Simulation summary

[SevenNet-0 (machine-learned potential)] orthorhombic Ag2AlZn5 (Pbam): energy relative to the I4/mmm structure = 5.91 meV/atom
[DFT-r2SCAN] Sr2NiWO6 (I4/m), -2% uniaxial strain along [001]: hole mass (harmonic mean over directions) = 0.697 m_e, largest spin moment on one atom = 1.685 μB [measured: unstrained Sr2NiWO6 (tetragonal B-site ordered double perovskite, I4/m): ordered moment = 1.9 μB (for Ni, 1.5 K, neutron powder diffraction)]